Computed values

DFT (r2SCAN) predicts that CeGaIr (P$\bar{6}$2m) has a magnetic moment of 0.00 μB/atom. DFT-PBE predicts that CaGeMn (P4/nmm) has a magnetic moment of 0.00 μB/atom. r2SCAN+rVV10 gives Ca$_2$CdMgS$_4$ (R$\bar{3}$m) an atomic volume of 20.8 Å^3/atom. a learned potential, on a structure that the potential relaxed and DFT didn't gives CsNaAu2 (I-42d) a volume after relaxation with a machine-learning interatomic potential instead of DFT of 34.21 Å^3/atom, an E$_f$ (MLIP energy and geometry, not DFT-relaxed) of 0.029 eV per atom and a MLP-predicted formation energy with respect to competing phases for a structure relaxed by the MLP only, without DFT of 240 meV atom⁻¹. r2SCAN+rVV10 gives γ-H$_2$O$_4$U (ISPIN = 1) an atomic volume of 12.5 Å^3/atom. In the lab, H2O4U (Pbca) shows a volume of 12.59 Å³/atom (diffraction). r2SCAN+D4 predicts that As$_2$O$_3$ (P321) has a D$_{calc}$ of 3.68 g/cm3. Measurements on As2O3 (phase not stated) find a density of 3.86 g/cm³ (printed as specific gravity). DFT-PBE predicts that Li$_2$S$_4$SiSr (I$\bar{4}$2m) has a magnetic moment of 0.00 μB/atom. DFT (r2SCAN) predicts that BaO$_6$PbTe (P$\bar{6}$c2) has a magnetic moment of 0.00 μB/atom. DFT-PBE predicts that tetragonal NdMn₂Si₂ (I4/mmm, tetragonal) (remark: 4f moments left out) has a magnetic moment of 0.00 μB/atom. Measurements on it find a saturation moment per atom of 1.03 μB (ThCr2Si2 type, powder, 4.2 K, at 20 kOe, Faraday method). r2SCAN+rVV10 gives Cs2NiI4 (I4/mmm) a ΔE$_f$ of -1.13 eV per atom. DFT (r2SCAN) predicts that BF$_5$Na (P$\bar{1}$) has a magnetic moment of 0.00 μB/atom. derived from G₀W₀@HSE06 gives Ba7O2(O2)5 (I4/mmm) a G₀W₀ quasiparticle gap opening relative to HSE06 of 1.15 eV. DFT (r2SCAN) predicts that Br$_5$Cs$_2$NbS (I4mm) has a magnetic moment of 0.00 μB/atom. DFT-PBE predicts that BNbOs (Pnma) has a ΔE$_f$ of -0.42 eV per atom. r2SCAN+U predicts that O$_5$Pb$_3$V (Cmcm) (remark: the magnetic order is undecided) has a magnetic moment of 0.11 μB/atom. DFT-PBE predicts that half-Heusler BiNiSc has a magnetic moment of 0.00 μB/atom.